Q: What does HSE give for GeSi3 (Pmm2)?
A: The computed band gap is 1.04 eV.

Task: estimate the GW (G0W0@PBEsol) result for MgAlSe2I (P2/m) (strained +3.6% in shear between [001] and [010]).
Answer: computed band gap 2.11 eV

Q: What does SevenNet-l3i5 (machine-learned potential) give for Ruddlesden–Popper Sr4V3O10 ((001) in-plane biaxial strain of -0.5%)?
A: The volume is 12.7 Å³/atom.

Task: estimate the PET-MAD-S 1.6 (machine-learned potential) result for cubic SrZrO3 (Pm-3m) (P = 6 GPa).
Answer: lowest optical phonon at the zone centre (negative if imaginary) -60.84 cm⁻¹

Q: What does MACE-MPA-0 (machine-learned potential) give for Zr5C2N3 (R-3m)?
A: The shear modulus (Hill average) is 167.7 GPa, the Young's modulus (Hill average) is 413.6 GPa, the elastic constant C11 is 478.8 GPa, the elastic constant C12 is 148.2 GPa, the elastic constant C13 is 153.6 GPa and the elastic constant C33 is 454.7 GPa.

Task: estimate the PET-OMat-S (machine-learned potential) result for Hg3S2Se (Imm2).
Answer: volume 28.2 Å³/atom

Q: What does GGA-PBEsol give for HfTiO4 (Pc)?
A: The lattice constant a is 4.933 Å, the lattice constant b is 4.946 Å, the lattice constant c is 5.313 Å, the density is 7.490 g/cm³, the mean distance to the nearest neighbour is 1.908 Å and the β of the conventional cell is 96.69 °.
Experimentally, HfTiO4 (Pbcn) has a density of 7.21 g/cm³.

Q: What does r²SCAN give for LiAsSe2 (Cc)?
A: The formation energy is -0.65 eV/atom.

Q: What does DFT-LDA give for NbHfSTe3 (P3m1) (on the lattice of NbReSTe3)?
A: The density of states within about 0.2 eV of the Fermi level is 0.884 states/eV per atom.

Task: estimate the RPBE result for emplectite CuBiS2 ((001) in-plane biaxial strain of +1.2%).
Answer: hole mass (harmonic mean over directions) 3.590 m_e, energy relative to the unstrained cell 1.231 meV/atom and mean in-plane stress, positive in tension 0.691 GPa

Task: estimate the AM05 result for rutile SnO2 (P4_2/mnm).
Answer: volume 12.3 Å³/atom
Experiment gives SnO2 (P42/mnm) a volume of 11.92 Å³/atom (diffraction).

Q: What does GGA-PBEsol give for cubic perovskite CsGeI3?
A: The density is 4.807 g/cm³, the mean distance to the nearest neighbour is 3.179 Å, the lattice constant a is 5.872 Å and the mean distance from the Ge site to its 6 nearest neighbours is 2.936 Å.
In experiments on it, a = 6.05 Å (cubic perovskite, 573 K).

Q: What does GGA-PBE give for YZrPt4 (F-43m)?
A: The density of states within about 0.2 eV of the Fermi level is 0.601 states/eV per atom.

Task: estimate the PBE+D3(BJ) result for Al4TeSeS2 (R3m).
Answer: electron effective mass 0.44 m_e

Task: estimate the GW (G0W0@PBE) result for K2SeO (P6_3mc).
Answer: computed band gap 3.05 eV

Task: estimate the PBE+rVV10L result for CuGaSe2 (Cm) (remark: doubtful: it includes the strain energy of another functional's geometry).
Answer: energy relative to the I-42d order 62.42 meV/atom